Computed values

PET-OMAD-S (machine-learned potential) run on In5GaS8 (I-4) finished: stiffness matrix element C44 = 18.40 GPa, polycrystalline Poisson's ratio ν (Hill average) = 0.317, speed of sound (longitudinal, polycrystalline) = 3.980 km s⁻¹, aggregate shear-wave velocity VS = 2.061 km s⁻¹, Debye temperature derived from elastic moduli = 241.3 K
PBEsol run on MgYPt2Si2 (P-3m1) finished: ρ(300 K) = 22.4 μΩ cm
r2SCAN run on Al3Hg3Sb3SO2 (Cm, #8) finished: cell volume per atom = 27.0 A^3/atom
HSE06 run on Be2Nb (P6/mmm) (remark: without LO-TO splitting) finished: highest phonon wavenumber at q = 0 (without LO–TO splitting) = 716 cm⁻¹
r2SCAN run on Cs3BO3 (P63/m, #176) finished: reciprocal of the direction-averaged inverse hole effective mass = 5.426 m₀
PBE0 run on Sr4Zn2SbAsBi2 (Cm, #8) (remark: doubtful: the cell and its end members may not have kept one structure) finished: mixing energy relative to Sr2ZnAsBi and Sr2ZnSbBi in the Cmc21 structure = 5.790 meV atom⁻¹
PBEsol run on Pd4Ag (C2/m) (remark: doubtful: it relaxed to a cell whose proportions differ from the given one's by over 8%) finished: cell volume per atom = 14.9 A^3/atom
PBEsol run on AlIrOsHf (F-43m, #216) finished: E_f = -0.78 eV per atom
GW (G₀W₀@HSE06) run on ScGaN2 (R-3m), +1.6% uniaxial strain along [11-20] finished: calculated smallest direct gap = 4.292 eV
PBEsol run on RuIr2 (Immm, #71) finished: cell volume per atom = 13.8 A^3/atom
r2SCAN run on GaRbO2 (I-42d, #122) finished: cell volume per atom = 16.3 A^3/atom
vdW-DF2 run on L10 FeNi (P4/mmm, #123) finished: lowest zone-center optical phonon frequency (negative if imaginary) = 174.4 cm⁻¹
optB88-vdW run on LiAg2AsTe2Se2 (C2, #5) (remark: doubtful: it includes the strain energy of another functional's geometry) finished: mixing energy relative to Ag2LiAsSe4 and Ag2LiAsTe4 in the I-4 structure = 7.345 meV atom⁻¹
PBEsol run on Al3AgZr4 (Pmmm, #47) finished: cell volume per atom = 18.9 A^3/atom
PET-OMAD-S+D3(BJ) (machine-learned potential) run on NOIF4 (I4cm, #108), at 3 GPa (remark: without LO-TO splitting) finished: highest phonon wavenumber at q = 0 (without LO–TO splitting) = 2235 cm⁻¹
LDA run on HfZr3CN3 (Pm-3m) finished: polycrystalline Poisson's ratio ν (Hill average) = 0.239, speed of sound (longitudinal, polycrystalline) = 7.603 km s⁻¹, aggregate shear-wave velocity VS = 4.455 km s⁻¹, Debye temperature derived from elastic moduli = 647.4 K
r2SCAN run on GaYSe2 (R-3m, #166) finished: lowest zone-center optical phonon frequency (negative if imaginary) = 62.21 cm⁻¹
PBEsol run on PdPt2Sb2 (R-3m) finished: E_f = -0.39 eV per atom
PBEsol run on Cd2Zn2MgTe5 (P1, #1) finished: bulk modulus B0 = 43 GPa
r2SCAN run on Cs2K2NaLi3Te4 (Fmm2) finished: reciprocal of the direction-averaged inverse hole effective mass = 0.890 m₀, largest normal-mode wavenumber at the simulation cell's Brillouin-zone center = 304.9 cm⁻¹, mixing energy relative to CsKNa2Te2 and CsKLi2Te2 in the P4mm structure = 9.209 meV atom⁻¹
SevenNet-0 (machine-learned potential) run on SnCdPbS3 (P3m1, #156), +1.5% equibiaxial strain in (0001), other strain components zero finished: strain energy = 3.498 meV atom⁻¹, average in-plane normal stress (+ tensile, − compressive) = 1.475 GPa
PBEsol run on AlY3N (Pm-3m, #221) finished: bulk modulus B0 = 95 GPa
SCAN0 run on ZnMg3O4 (C2/m, #12), -1.6% equibiaxial strain in (010) finished: calculated energy band gap = 6.52 eV
HSE06 run on Ir3In2Al (P4/mmm), +3.6% biaxial strain in the (001) plane finished: density of states N(E) averaged over approximately EF ± 0.2 eV = 0.262 states/eV per atom, strain energy = 28.88 meV atom⁻¹, average in-plane normal stress (+ tensile, − compressive) = 6.976 GPa
r2SCAN run on Pd2LaMgLi (I-4m2, #119), uniaxial strain ∥ [100]: +1.6% (remark: without LO-TO splitting) finished: highest phonon wavenumber at q = 0 (without LO–TO splitting) = 375 cm⁻¹
r2SCAN run on Cd3MgSe4 (P-43m, #215) finished: polycrystalline Poisson's ratio ν (Hill average) = 0.359, speed of sound (longitudinal, polycrystalline) = 3.811 km s⁻¹, aggregate shear-wave velocity VS = 1.785 km s⁻¹, Debye temperature derived from elastic moduli = 196.4 K
r2SCAN+SOC run on Rb4Br3I (Cmmm, #65) finished: CBM effective mass = 0.38 m₀
MACE-MPA-0 (machine-learned potential) run on AuCoSr4 (P4/mmm, #123) finished: cell volume per atom = 36.0 A^3/atom
r2SCAN run on LiH (R3m, #160), -4.5% equibiaxial strain in (0001) finished: unit-cell parameter a = 2.662 angstrom, cell length c = 14.50 angstrom, ρ = 0.890 g/cm³, mean NN distance = 1.937 angstrom, minimum first-shell coordination distance d_min of Li = 1.928 angstrom, first-shell Li bond distance (max.) = 2.000 angstrom [expt.: unstrained LiH (Fm-3m): density 0.775 g/cm³ (single crystal, 298 K, 7Li isotope)]
HSE06 run on IrCoGe2 (Pmc21, #26), lattice fixed to that of RuIrGe2 finished: calculated energy band gap = 0.00 eV
PET-MAD-S 1.6 (machine-learned potential) run on InGaTi4 (P-6m2, #187) finished: E_f = -0.30 eV per atom
MACE-MPA-0 (machine-learned potential) run on SrS2 (Immm, #71) (remark: without LO-TO splitting) finished: highest phonon wavenumber at q = 0 (without LO–TO splitting) = 440 cm⁻¹ [expt.: SrS2 (C2/c): highest zone-centre phonon 474 cm⁻¹ (nanostructure, Raman)]